DFT results

When YAlO3 (orthorhombic, Pnma) is measured, the density is 5.35 g/cm³ (single crystal, undoped). According to PBE, YAlO3 (space group Cm) has a density of 4.218 g/cm³, a mean distance to the nearest neighbour of 1.898 Å, a lattice constant a of 12.14 Å, a lattice constant b of 3.476 Å, a lattice constant c of 7.035 Å and a β of the conventional cell of 119.6 °.

At the MACE-MPA-0 (machine-learned potential) level, SrCaPb2O6 (space group P4/mmm) (remark: without LO-TO splitting) shows a top optical phonon of 700 cm-1.

According to SevenNet-0 (machine-learned potential), ZrSi5C6 (space group P3m1) (remark: doubtful: the cell is unstable against strain in DFT) has an elastic constant C44 of 43.85 GPa, a Poisson's ratio (Hill average) of 0.329, a longitudinal speed of sound in a polycrystal of 9.127 km/s, a transverse speed of sound in a polycrystal of 4.606 km/s and an elastic Debye temperature of 683.7 K.

According to PBE0@PBE, Rb2GeS3 (space group C2/m) ((100) in-plane biaxial strain of -0.5%) has a theoretical band gap of 4.0 eV.

At the PBEsol level, InGaAsSb (space group R3m) (+1% uniaxial strain along [0001]) shows a density of states within about 0.2 eV of the Fermi level of 0.120 states/eV per atom, an energy relative to the unstrained cell of 0.735 meV/atom and a uniaxial stress, positive in tension of 0.832 GPa.

As measured, unstrained B (α-rhombohedral, R-3m) has a = 4.908, c = 12.567 Å (hexagonal cell). As measured, unstrained B (β-rhombohedral, R-3m) has a density of 2.3 g/cm³ (single crystal, X-ray density, X-ray diffraction). According to PBEsol, alpha-rhombohedral B ((10-10) in-plane biaxial strain of -2.4%) has a lattice constant c of 12.21 Å, a density of 2.611 g/cm³, a mean distance to the nearest neighbour of 1.696 Å, a shortest distance from B to its first shell of neighbours of 1.633 Å, a longest distance from B to its first shell of neighbours of 1.994 Å and a strain normal to the (10-10) plane of 0.786 %.

When GaAs (F-43m) is measured, the band gap is 1.42 eV (300 K, bulk). According to HSE06, wurtzite GaAs (space group P63mc) has a theoretical smallest direct gap of 1.283 eV.

At the PET-MAD-S 1.6+D3(BJ) (machine-learned potential) level, Mo4S5Se3 (space group P3m1) (-1% biaxial strain in the (0001) plane) shows an energy relative to the unstrained cell of 3.019 meV/atom and a mean in-plane stress, positive in tension of -2.626 GPa.

At the GLLB-SC level, AlNbO4 (space group P-4m2) shows a hole mass (harmonic mean over directions) of 1.164 m_e.

According to LDA, HfTiO4 (space group Pmmn) has a theoretical smallest direct gap of 2.191 eV.

According to rev-vdW-DF2, Ge4SSe3 (space group Pm) has a lattice constant a of 4.352 Å, a lattice constant b of 3.844 Å, a lattice constant c of 10.88 Å, a density of 5.103 g/cm³ and a mean distance to the nearest neighbour of 2.541 Å.

At the PET-OMAD-S (machine-learned potential) level, GaAlSb2 (space group C2/m) ((001) in-plane biaxial strain of -2%) shows an energy relative to the unstrained cell of 4.188 meV/atom and a mean in-plane stress, positive in tension of -1.494 GPa.

According to PBEsol, Cu2AuSn (space group F-43m) (remark: without LO-TO splitting) has a top optical phonon of 152 cm-1.

According to PET-OMat-S (machine-learned potential), CoPt3Ni2Cu6 (space group Pmm2) has a lowest optical phonon at the zone centre (negative if imaginary) of 40.80 cm⁻¹.

According to PBE, Co4HfZrSi4 (space group Cmmm) (at 10 GPa) has a longest distance from Zr to its first shell of neighbours of 3.009 Å and a change in volume of -4.659 %.

According to PBEsol, Ba2PCl (space group R-3m) (+3% biaxial (10-10) strain at constant perpendicular cell length) has a lowest optical phonon at the zone centre (negative if imaginary) of 60.79 cm⁻¹.

According to GLLB-SC, Sn2GeSi3N8 (space group Pm) (remark: doubtful) has a hole mass (harmonic mean over directions) of 1.974 m_e.

As measured, NiCr2O4 (Fd-3m) has a density of 5.27 g/cm³ (spinel) and a = 8.319 Å (nichromite, cubic, powder X-ray diffraction). At the PBEsol level, spinel NiCr2O4 (space group Fd-3m) shows a density of 5.439 g/cm³, a mean distance to the nearest neighbour of 1.949 Å, a lattice constant a of 8.211 Å and a mean distance from the Ni site to its 4 nearest neighbours of 1.944 Å.

At the PBEsol level, LiCrTe2 (space group P-3m1) shows a net moment of 0.8 μB/atom.

According to PBE, LaErPAs (space group R3m) (+1.5% uniaxial deformation along [0001], cell otherwise fixed) has a mean distance to the nearest neighbour of 2.940 Å, a shortest distance from P to its first shell of neighbours of 2.904 Å and a longest distance from P to its first shell of neighbours of 3.000 Å.

At the PBEsol level, Sr3Ru2O7 (space group I4/mmm) shows a net moment of 0.3 μB/atom.

According to PBE+D3(BJ), BAlN2 (space group P-4m2) (-1.5% biaxial (001) strain at constant perpendicular cell length) has an energy relative to the unstrained cell of 7.296 meV/atom and a mean in-plane stress, positive in tension of -9.666 GPa.

According to PBEsol, BaTaO3 (space group Pm-3m) has a density of states within about 0.2 eV of the Fermi level of 0.232 states/eV per atom.

At the LDA level, Al3InN4 (space group Pm-3m) (-2% strain applied along the [110] axis) (remark: without LO-TO splitting) shows a top optical phonon of 791 cm-1.

According to MACE-MPA-0 (machine-learned potential), IrRhPd2 (space group C2/m) (-3% strain applied along the [001] axis) has a volume of 15 Å³/atom.

According to r2SCAN, an ultrathin sheet of WMoS4 (biaxial in-plane strain ε = -1%) has an ionization energy of 6.0 eV.

At the r2SCAN level, KHgI3 (space group Pm-3m) shows a density of states within about 0.2 eV of the Fermi level of 0.226 states/eV per atom.

Experiment gives ReO3 (Pm-3m) a volume of 13.02 Å³/atom (diffraction). According to PET-MAD-S 1.6 (machine-learned potential), cubic ReO3 (space group Pm-3m) has a volume of 13 Å³/atom.

At the r2SCAN level, Sn2Si3 (space group C2/m) (shear strain of +2.4% between the [001] and [010] directions) shows an energy relative to the unstrained cell of 2.493 meV/atom and a shear stress of 1.314 GPa.

At the MACE-MPA-0 (machine-learned potential) level, Sr2NbSnO6 (space group P4/mmm) shows a lowest optical phonon at the zone centre (negative if imaginary) of -140.6 cm⁻¹.

At the LDA level, Co10NiIr (space group P3m1) (remark: doubtful: it includes the strain energy of another functional's geometry) shows an energy of formation of 0.1 eV/atom.

Experiment gives PtS2 (P-3m1) a highest zone-centre phonon of 343 cm⁻¹ (film, Raman). At the r2SCAN+D3(BJ)-ATM level, PtS2 (space group P-3m1) (remark: doubtful: it relaxed to a cell whose proportions differ from the given one's by over 8%; without LO-TO splitting) shows a top optical phonon of 344 cm-1.